First-principles data

crystal & symmetry & case & expt. & functional & remark & result \\
\hline
hexagonal Ni₂Mo₃O₈ & P6₃mc, no. 186 & neutral Mo vacancy defect (Vac_Mo), 26-atom cell & undoped Ni2Mo3O8 (polar hexagonal A2Mo3O8 (kamiokite type), P63mc): band gap = 1.7 eV (single crystal, optical transmittance) & HSE06 & - & calculated largest energy gap near the Fermi level 1.685 eV; calculated electronic gap between occupied and empty levels 1.685 eV; total magnetic moment per cell 8 μ_B; maximum site-projected spin moment 1.744 μ_B \\
tetragonal Ag₂CdSiTe₄ (100) & I4̄2m, no. 121 & 6.3 Å film & - & HSE06 & - & surface energy σ 0.19 J m-2 \\
tetragonal Zn₅In₂Te₈ & I4̄m2, no. 119 & - & - & LDA & doubtful: it includes the strain energy of another functional's geometry & formation energy -0.25 eV per atom \\
LaPt2Ga & P63/mmc & (10-10) surface, 15.2 Å film & - & r2SCAN & - & surface energy σ 1.62 J m-2 \\